First-principles data

r2SCAN+rVV10 predicts that TiHfS₄ [P3̄m1, #164] has an elastic stiffness constant C33 of 38.06 GPa, an elastic stiffness constant C44 of 11.81 GPa and a Poisson's ratio from the Hill-averaged bulk and shear moduli of 0.212.

DFT-PBEsol predicts that In2TeS [R-3m] has an average DOS within approximately ±0.2 eV of the Fermi level of 0.481 states/eV per atom and an average electron speed at the Fermi level of 7.439 10⁵ m/s.

SevenNet-l3i5 (machine-learned potential) predicts that AlGa₃P₄ [Amm2, #38] (at 3 GPa) has an average volume per atom of 20 A^3/atom.

DFT-PBE gives GeSi₂ [P3̄m1, #164] (biaxially strained by +3.6% in the (0001) plane) a computed lowest direct band-gap energy E_dir of 0.411 eV.

PET-OMAD-S (machine-learned potential) predicts that TlCsP₂S₆ [Imm2, #44] (biaxially strained by -1.2% in the (100) plane) has an average volume per atom of 26 A^3/atom.

DFT-PBEsol gives GaSc₂YN₄ [C2/m, #12] (-2.4% axial strain in the [001] direction) a length of lattice vector a of 10.29 Å, a cell parameter along the b axis of 4.557 Å, a c-axis lattice parameter of 8.783 Å, a density of 5.434 g/cm^3, a mean nearest-neighbour distance of 2.134 Å and a shortest N–neighbor distance in the first coordination shell of 2.073 Å.

PBE+D3(BJ) gives SbTaAs₂Cl₂ [P3m1, #156] (at 4 GPa) an average volume per atom of 21 A^3/atom.

MS2 gives Y₅GaN₆ [P6̄m2, #187] an average electron effective mass of 0.35 mₑ.

DFT-PBE predicts that TlCs₃Cl₆ [Fm3̄m, #225] has an average volume per atom of 41 A^3/atom.

HSE06@PBE predicts that Ag₃Na₃Li₂Se₄ [Cm, #8] has a computed lowest direct band-gap energy E_dir of 1.080 eV.

PBE+U predicts that NiV₄Ca₅O₁₅ [P3̄m1, #164] has an average volume per atom of 12 A^3/atom.

PET-OMAD-S (machine-learned potential) predicts that a sheet of W2TeSe3 (remark: without LO-TO splitting) has a top zone-centre optical mode of 293 cm^-1.

GLLB-SC predicts that layered lithium cobaltate (biaxially strained by -0.5% in the (112̄0) plane) (remark: doubtful) has an average electron effective mass of 1.73 mₑ.

r2SCAN+rVV10 predicts that a free-standing 2D crystal of ZrNbS₂Te₂ has a WF of 4.9 eV.

DFT (LDA) gives Ni₅Co₅HfCa [Cmm2, #35] (-2.4% axial strain in the [010] direction) a longest Hf–X distance (X = first-shell neighbor) of 3.033 Å and a strain averaged over the two transverse directions of 0.782 %.

TPSS predicts that Pd₄GeSi₃ [P2₁/m, #11] has an average volume per atom of 15 A^3/atom.

PET-MAD-S 1.6 (machine-learned potential) gives Rb2PbSnI6 [P4/mmm] a minimum optical phonon frequency ω_min at the Γ point (imaginary modes negative) of -29.74 cm^-1.

DFT-PBE gives PtRuCo₂Si₈ [Pmm2, #25] a density of 6.203 g/cm^3, a mean nearest-neighbour distance of 2.344 Å, a length of lattice vector a of 3.835 Å, a cell parameter along the b axis of 5.678 Å, a c-axis lattice parameter of 7.852 Å and an average Pt-site bond length (8 nearest neighbors) of 2.506 Å.

DFT-PBEsol predicts that Co₂LiNaO₄ [Pmm2, #25] has a longest Na–X distance (X = first-shell neighbor) of 2.309 Å.

PET-MAD-S 1.6 (machine-learned potential) predicts that Ge₄Se₃S [Cmc2₁, #36] (remark: doubtful: it includes the strain energy of another functional's geometry) has an energy relative to the Pm ordering of -0.443 meV per atom.

DFT (r2SCAN) predicts that GaAl₃O₆ [R3, #146] has a computed band-gap energy of 5.3 eV. In the lab, GaAl3O6 (alloy, R-3c) shows a band gap of 7.88 eV (film, XPS energy-loss onset).

DFT-PBE predicts that RbP2BiSe6 [P21] has a computed band-gap energy of 1.9 eV.

DFT (LDA) gives FeCo3B2 [Fmm2] a net magnetic moment μ of 0.8 Bohr magnetons per atom.

SevenNet-l3i5 (machine-learned potential) predicts that GaLiSTe [P3m1, #156] has a formation energy from the elements of -0.6 eV per atom.